DFT results

compound; space group; case; method; V/N [A^3/atom]; experiment
Ga₂TeS₂; No. 109; -; r2SCAN+rVV10; 25.4; -
TeF4; P212121; -; r2SCAN+D4; 14.7; volume = 16.07 Å³/atom (diffraction)
AlThSbO6; P312; -; HSE06 hybrid DFT; 12.5; -
LiCu2P2; I4/mmm; -; r2SCAN meta-GGA; 14.1; volume = 14.43 Å³/atom (diffraction)
MoRhSi; No. 62; -; r2SCAN meta-GGA; 13.9; -
HfVO₄; No. 12; -; HSE06 hybrid DFT; 12.9; -
MgTa₂O₆; No. 60; -; PBE0; 11.4; MgTa2O6 (P42/mnm): volume = 11.38 Å³/atom (diffraction)
Ba₃Y₂F₁₂; No. 127; -; r2SCAN meta-GGA; 15.7; -
Fe₅Ni₃; No. 123; -; r2SCAN meta-GGA; 11.4; -
SrV₃O₆; No. 71; -; r2SCAN meta-GGA; 11.2; -
CoCu; R-3m; -; r2SCAN meta-GGA; 11.1; -
Au; -; -; r2SCAN+rVV10; 17.2; volume = 16.88 Å³/atom (293 K, diffraction)
La₃PI₃; No. 214; -; r2SCAN meta-GGA; 35.4; volume = 34.27 Å³/atom (diffraction)
CdSO₄; No. 63; -; r2SCAN meta-GGA; 13.2; CdSO4 (Pmn21): volume = 12.12 Å³/atom (diffraction)
B2 LuCd; -; -; r2SCAN meta-GGA; 24.3; -
ordered MgSnSb₀.₅P₁.₅; No. 5; -; r2SCAN+rVV10; 26.9; -
GeNb₂Te₄; No. 14; -; r2SCAN+D4; 26.8; -
Nb2RuB2; P4/mnc; -; r2SCAN meta-GGA; 11.9; -
GeSi2S6; C2/c; -; r2SCAN+rVV10; 22.2; -
β-NbPd₃; -; -; r2SCAN meta-GGA; 15.3; volume = 15.06 Å³/atom (diffraction)
Ho4GeSi3; Pmm2; -; r2SCAN meta-GGA; 21.4; -
BeCdSn₂P₄; No. 82; -; r2SCAN+rVV10; 22.3; -
Na2NiH4; I4/mmm; -; DFT (PBEsol); 9.6; -
KAsO₃; No. 19; -; r2SCAN meta-GGA; 17.6; KAsO3 (P21/c): volume = 17.39 Å³/atom (300 K, diffraction)
ordered Cs₁.₇₅K₀.₂₅PdI₆; No. 121; -; HSEsol; 39.8; -
Sr₈Mn₃N₈; No. 12; -; r2SCAN+U; 19.2; -
Ta4BeB3; Amm2; -; r2SCAN meta-GGA; 11.6; -
Cu₃TaTe₄; No. 215; -; r2SCAN+rVV10; 25.8; -
Zn2Si2AsP3; C2; -; r2SCAN meta-GGA; 19.5; -
K2SnSe3; P-1; -; r2SCAN+rVV10; 32.5; -
Nb27F; I4/mmm; no spin; r2SCAN meta-GGA; 17.8; -
defect chalcopyrite ZnGa₂S₄; -; -; r2SCAN+rVV10; 20.6; -